{"formula": "SnLaAl", "sg": "P6_3/mmc", "xc": "DFT (PBEsol)", "volume [Å³ per atom]": 25.8}
{"formula": "AlWNb", "sg": "Imma", "xc": "MACE-MPA-0 (machine-learned potential)", "volume [Å³ per atom]": 16.7}
{"formula": "MgPt2In", "sg": "Fm-3m", "xc": "DFT (r2SCAN)", "volume [Å³ per atom]": 16.7}
{"formula": "Sr4Se2BrCl3", "sg": "Cm", "xc": "DFT (PBEsol)", "volume [Å³ per atom]": 30.2}
{"formula": "Ga4MgAgLa", "sg": "P4/mmm", "xc": "SOGGA", "volume [Å³ per atom]": 20.4}
{"formula": "CaSnO3", "sg": "Cmcm", "experiment": "CaSnO3 (Pm-3m): volume = 10.97 Å³/atom (diffraction)", "xc": "hybrid DFT (HSE06)", "volume [Å³ per atom]": 12.2}
{"formula": "YHOSe", "sg": "P2_1/m", "case": "-4.5% (001) biaxial strain", "xc": "hybrid DFT (HSE06)", "volume [Å³ per atom]": 15.9}
{"formula": "Zn2CdS3", "sg": "Cc", "case": "pressure: 4 GPa", "xc": "PET-OMat-S (machine-learned potential)", "volume [Å³ per atom]": 20.8}
{"formula": "GaCuPt2", "sg": "Fm-3m", "xc": "DFT (r2SCAN)", "volume [Å³ per atom]": 13.9}
{"formula": "Al2AsSb", "sg": "R3m", "case": "ε_[0001] = +3%, uniaxial", "xc": "DFT (PBEsol)", "volume [Å³ per atom]": 26.4}
{"formula": "Cu3AuPd2", "sg": "P4/mmm", "xc": "DFT (PBEsol)", "volume [Å³ per atom]": 13.3}
{"formula": "Na2SiTeO6", "sg": "R3", "xc": "r2SCAN+D3(BJ)", "volume [Å³ per atom]": 11.2}
{"formula": "Ni2Au2AsP", "sg": "P4mm", "xc": "PET-OMat-S (machine-learned potential)", "volume [Å³ per atom]": 15.4}
{"formula": "LaSrO4", "sg": "Cm", "case": "+2.25% (100) biaxial strain", "xc": "SOGGA", "volume [Å³ per atom]": 16.0}
{"formula": "PbZrBa2O6", "sg": "Fm-3m", "xc": "WC", "volume [Å³ per atom]": 15.1}
{"formula": "AlZnSc2", "sg": "P4/mmm", "xc": "PET-OMAD-S (machine-learned potential)", "volume [Å³ per atom]": 18.4}